Calculated properties

Compound & Space group & System & Method & Remark & Calculated least direct gap [eV] & lab value \\
\hline
sillenite-type Bi$_{12}$GeO$_{20}$ & - & - & r2SCANh & - & 4.00 & - \\
SmBiW$_{2}$O$_{9}$ & Pnma & - & r2SCANh & 4f levels left out & 4.45 & - \\
ErCl$_{3}$ (erbium(III) chloride) & C2/m & - & DFT-HSE06 & 4f levels left out & 6.70 & - \\
Ba$_{2}$BiInSe$_{5}$ & Cmc2$_{1}$ & - & revPBE & - & 1.31 & - \\
MgIn2S4 & Imma & on the r2SCAN structure & G0W0@r2SCAN, plus r2SCAN's shift by spin-orbit coupling & - & 2.29 & - \\
CsCl-type cesium iodide & - & based on the r²SCAN-rVV10 crystal structure & mBJ & - & 5.25 & band gap = 6.3 eV (B2 (CsCl-type)) \\
vacancy-ordered double perovskite rubidium hexabromostannate & - & based on the r²SCAN-rVV10 crystal structure & B3LYP & - & 2.49 & - \\
vacancy-ordered double perovskite cesium hexabromotellurate & - & - & r2SCANh & - & 2.96 & - \\
LuCd$_{4}$O(BO$_{3}$)$_{3}$ & Cm & at the r2SCAN geometry & B3LYP & - & 4.21 & - \\
Cd$_{4}$P$_{2}$I$_{3}$ & Pbca & - & r2SCAN+rVV10 & - & 1.98 & - \\
2H-tungsten diselenide & P6$_{3}$/mmc & - & DFT-PBEsol & - & 1.60 & smallest direct gap = 1.78 eV (2H, single crystal, 117 K, A exciton series limit, n = 2 to 5, thickness above 200 nm, exciton absorption series) \\
double perovskite tricalcium tungstate & - & - & B3LYP & - & 5.20 & - \\
CsYHgSe$_{3}$ & Cmcm & based on the r²SCAN-rVV10 crystal structure & G0W0@r2SCAN & - & 2.83 & band gap = 2.54 eV (orthorhombic, single crystal, (001) face, measured on (001) crystal face) \\
zircon-type LuVO4 & I41/amd & on the r2SCAN structure & HSE06 with spin-orbit coupling & - & 4.48 & band gap = 3.76 eV (optical absorption) \\
In$_{6}$S$_{7}$ (hexaindium heptasulfide) & P2$_{1}$/m & at the r2SCAN geometry & HSE06 with spin-orbit coupling & - & 0.81 & band gap = 0.64 eV (single crystal, electrical conductivity and Hall coefficient against temperature) \\
Sr$_{2}$Si$_{5}$N$_{8}$ & Pmn2$_{1}$ & at the r2SCAN geometry & LC-ωPBE & - & 9.76 & optical gap = 4.4 eV (approximate, reflection spectrum) \\